DFT results

Crystal & Symmetry & Case & Method & Energy of formation [eV/atom] & experimental value \\
\hline
HfNb$_{2}$O$_{5}$ & P$\bar{1}$ & - & r²SCAN & -2.90 & - \\
Rh$_{4}$SnTe$_{3}$ & P6$_{3}$/mmc & - & r²SCAN & -0.39 & - \\
NbCu$_{2}$ & P6/mmm & - & r²SCAN & -0.02 & - \\
LaScHfO$_{5}$ & Pnma & - & r²SCAN & -3.75 & - \\
Zr$_{2}$TaTc$_{4}$C$_{3}$ & I4/mmm & - & r²SCAN & -0.49 & - \\
WTeSe & Cm & - & r²SCAN+rVV10 & -0.33 & - \\
CaZnUO5 & C2/m & - & r²SCAN & -2.91 & - \\
Mg2PdPt & Fm-3m & - & r²SCAN & -0.82 & - \\
K$_{3}$Mn$_{5}$Al$_{2}$TiO$_{16}$ & P$\bar{1}$ & - & r²SCAN+rVV10 & -2.48 & - \\
BiGaO$_{2}$(CO$_{3}$) & C2/m & - & r²SCAN+rVV10 & -1.68 & - \\
CsK2LiGe3Si & Pnma & - & r²SCAN & -0.29 & - \\
titanium disilicide & I4$_{1}$/amd & no spin & r²SCAN & -0.55 & TiSi2 (Fddd): formation enthalpy = -171 kJ/mol (solute-solvent drop calorimetry) \\
SiTeO$_{5}$ & Pnma & - & r²SCAN+rVV10 & -1.85 & - \\
silver indium disulfide & R$\bar{3}$m & - & r²SCAN & -0.53 & - \\
AgCuPdO$_{2}$ & P2 & - & r²SCAN & -0.45 & - \\
Mg$_{4}$HfN$_{4}$ & C2/m & - & r²SCAN & -1.17 & - \\
Sc$_{3}$PdH$_{4}$ & P4/mmm & - & r²SCAN & -0.78 & - \\
Sc$_{2}$GaTiO$_{6}$ & Pbcm & - & r²SCAN+U & -3.30 & - \\
LaPd$_{6}$Si$_{3}$ & P6$_{3}$mc & - & r²SCAN & -0.60 & - \\
LaCu$_{3}$Sb$_{2}$ & P2$_{1}$/m & - & r²SCAN+rVV10 & -0.55 & - \\
NbFeB$_{2}$ & Pnma & - & r²SCAN & -0.59 & - \\
KSbTeSe & P2$_{1}$/m & - & vdW-DF-cx & -0.58 & - \\
Zn$_{3}$Si$_{5}$P$_{6}$ & R3 & - & LAK & -0.37 & - \\
Mn$_{5}$N & P$\bar{6}$m2 & - & GGA-PBEsol & -0.19 & - \\